compound  symmetry  system  measured  theory  cell volume per atom [Å³ per atom]
CsCl-type IrAl  -  -1.5% [001] uniaxial strain  -  GGA-PBEsol  13.3
PdPtGe  P63mc  -  -  GGA-PBEsol  15.6
Mg2CdZnO4  P3m1, no. 156  -  -  PBEsol+U  12.7
Ir4P4Te3S  R3, no. 146  under biaxial strain of +1.5% in the (0001) plane  -  r²SCAN  18.2
SnHgS2  R3m, no. 160  -  -  r²SCAN  26.6
MgAg2SnSe4  I-42m, no. 121  under biaxial strain of -0.5% in the (100) plane  -  r²SCAN  27.4
CaMgGa3  I-4m2, no. 119  -  -  AM05  20.4
InBPSb  Pmm2  -  -  SG4  20.2
In4P2AsSb  P3m1, no. 156  under biaxial strain of -1% in the (0001) plane  -  LDA  27.3
Y4HfZrZn6  C2/m, no. 12  -  -  HSE  21.3
La2O3  R-3c, no. 167  -  La2O3 (Ia-3): volume 18.62 Å³/atom (diffraction)  PET-OMat-S (machine-learned potential)  17.9
InAl3N4  P3m1, no. 156  -  -  PET-MAD-S 1.6 (machine-learned potential)  11.6